Computed values

Task: estimate the r²SCAN result for a neutral Pb vacancy in Cs2AgPbCl6 (I4/mmm) (40-atom cell).
Answer: electronic DOS in a window of about ±0.4 eV centered on the Fermi energy 0.176 states/eV per atom

Task: estimate the HSE06 result for Y₆GaAs₂ (101̄0) (P6̄2m, #189) (6.8-Å-thick slab) (remark: doubtful: it includes the strain energy of another functional's geometry).
Answer: surface energy per unit area 0.74 J m⁻²

Task: estimate the r²SCAN+SOC result for the (100) surface of Sc2Ga3AlN6 (C2/m) (9.1 Å film).
Answer: electron affinity 2.85 eV

Task: estimate the PBE0 result for Na_{Sr} in RaSrBr₄ (R3̄m, #166) (on 1 of 4 sublattice sites).
Answer: calculated largest eigenvalue gap in the neighborhood of the Fermi level 4.803 eV, total spin moment ms of the cell 1 μ_B and largest on-site spin moment 0.085 μ_B

Q: What does PBEsol0 give for Cr substituting for Mo in La2MoO6 (P21/c) (1 in 4) (remark: doubtful)?
A: The calculated largest eigenvalue gap in the neighborhood of the Fermi level is 3.147 eV.
When undoped La2MoO6 (I-42m) is measured, the band gap is 3.65 eV (powder, absorption edge from reflection spectrum).

Q: What does PBEsol give for Sn₃GeSi₂ (Cm, #8)?
A: The formation energy from the elements is 0.11 eV atom⁻¹.

Q: What does GAM give for PtNi₂CuAl₄ (Pmmm, #47)?
A: The electronic DOS in a window of about ±0.4 eV centered on the Fermi energy is 0.335 states/eV per atom.

Task: estimate the HSE06 result for ordered UNI₀.₅Cl₀.₅ (P4mm, #99).
Answer: total magnetic moment per atom 0.67 μB/atom

Q: What does PBEsol give for Zr₅Ti₄Ir₄ (1 1 0) (I4/m, #87) (7.5-Å-thick slab)?
A: The surface energy per unit area is 2.24 J m⁻².

Task: estimate the PBEsol result for Pb₄CdS₅ (1 1 0) (I4, #79) (19.4-Å-thick slab).
Answer: calculated direct band gap 1.077 eV

Q: What does r²SCAN give for Ni₂In₂Bi (P3m1, #156)?
A: The electronic DOS in a window of about ±0.4 eV centered on the Fermi energy is 0.484 states/eV per atom.

Task: estimate the PBEsol result for ordered K₀.₅Na₀.₅RuO₃ (0 0 1) (C2/c, #15) (3.4-Å-thick slab) (remark: not the ground state).
Answer: total magnetic moment per atom 0.00 μB/atom

Q: What does PBEsol give for Cl_{S} in BaCoSO (P2₁/m, #11) (on 1 of 8 sublattice sites)?
A: The calculated ε(lowest unoccupied) − ε(highest occupied) is 0.000 eV.

Task: estimate the HSE06 result for Mg_{Sn} in NaCl-type SnTe (on 1 of 16 sublattice sites).
Answer: calculated largest eigenvalue gap in the neighborhood of the Fermi level 0.229 eV and calculated ε(lowest unoccupied) − ε(highest occupied) 0.229 eV
In experiments on undoped SnTe (NaCl type, Fm-3m), the band gap is 0.18 eV (at L).

Task: estimate the HSE06 result for Al₂SeS₂ (Cc, #9).
Answer: calculated electronic band gap 3.22 eV

Q: What does HSE06 give for Ti_{In}⁰ in Ti₃Rh₂In₃ (P6̄2m, #189) (supercell size: 24 atoms, reference: pure elements) (remark: doubtful: it includes the strain energy of another functional's geometry)?
A: The formation energy is 0.97 eV.

Q: What does PBEsol give for S_{F} in LuF₃ (Pm3̄m, #221) (on 1 of 24 sublattice sites)?
A: The total spin moment ms of the cell is 1 μ_B and the largest on-site spin moment is 0.713 μ_B.

Task: estimate the PBEsol result for Ac₂CoSnO₆ (C2/m, #12) (remark: not the ground state; doubtful).
Answer: calculated largest eigenvalue gap in the neighborhood of the Fermi level 0.499 eV

Task: estimate the r²SCAN+rVV10 result for the (10-10) surface of Ni2AgIn2 (P-3m1) (11.2 Å film) (remark: doubtful: it includes the strain energy of another functional's geometry).
Answer: surface energy per unit area 1.61 J m⁻²

Q: What does vdW-DF-cx give for PdCoSn₄ (P4/mmm, #123)?
A: The electronic DOS in a window of about ±0.4 eV centered on the Fermi energy is 0.447 states/eV per atom.

Task: estimate the HSE03 result for Mn₃Pt₂Ni₅ (1 1 0) (Pmmm, #47) (8.4-Å-thick slab) (remark: doubtful: it includes the strain energy of another functional's geometry).
Answer: surface energy per unit area 1.57 J m⁻²

Q: What does OFR2 give for In substituting for Zn (site 2 of 2) in ZnSbN (Cm) (1 in 10) (remark: doubtful: the average over energy may be far from the value at the Fermi level itself, and can even change the other way)?
A: The electronic DOS in a window of about ±0.4 eV centered on the Fermi energy is 0.168 states/eV per atom.

Task: estimate the HSE06 result for a neutral As-on-Nb antisite in Nb4CoAs (P4/mcc) (24-atom cell, from the pure elements) (remark: doubtful: it includes the strain energy of another functional's geometry).
Answer: formation energy 0.48 eV

Task: estimate the vdW-DF-C09 result for a sheet of TiSnSe₄ (C2/m, #12) (1-layer) (remark: doubtful: the cells may differ in a second way, such as a distortion that only some of them made, so their differences needn't come from the stated change).
Answer: work function φ 5.97 eV